DFT results

When Mo₂MgO₄ (Ima2) is calculated with r2SCAN+U, the mass density is 5.51 g/cm3.
We ran r2SCAN+DMFT at 600 K with a fixed double counting, paramagnetic on Al₄MnC₄ (P6₃/mmc) (double counting: fixed, bands: r2scan, kelvin: 600) and found that its charge gap of the paramagnetic DMFT solution is 0.0 eV, its DMFT mass enhancement is 1.43, its DMFT Sommerfeld coefficient C_el/T per formula unit is 7.8 mJ/(mol K²), its largest long-lived local moment of the paramagnet along a single axis from dynamical mean-field theory is 0.49 μ_B and its largest instantaneous local magnetic moment along one axis from DMFT is 2.00 μ_B.
When Co2MnSi (P4/mmm) is calculated with r2SCAN meta-GGA, the volume per atom is 10.9 Å³ per atom. In experiments on Co2MnSi (Fm-3m), the volume is 11.09 Å³/atom (diffraction).
We ran r2SCAN+rVV10 on beta-silver(I) iodate and found that its volume per atom is 15.0 Å³ per atom. Experiment gives AgIO3 (Pca21) a volume of 15.94 Å³/atom (diffraction).
We ran r2SCAN+rVV10 on the (10-14) surface of K3SbSe4 (R3c) (remark: perhaps lowered by a distortion) and found that its surface energy γ is 0.44 J/m^2.
We ran r2SCAN+rVV10 on SnBiF₅ (P2₁/c) and found that its mass density is 6.72 g/cm3.
When the (113) surface of Fe2Co4AlSi (P4/mmm) is calculated with r2SCAN meta-GGA, the surface energy γ is 2.75 J/m^2.
We ran r2SCAN+U on MgCu₃Si₄O₁₂ (P2/m) and found that its theoretical direct band gap is 2.85 eV.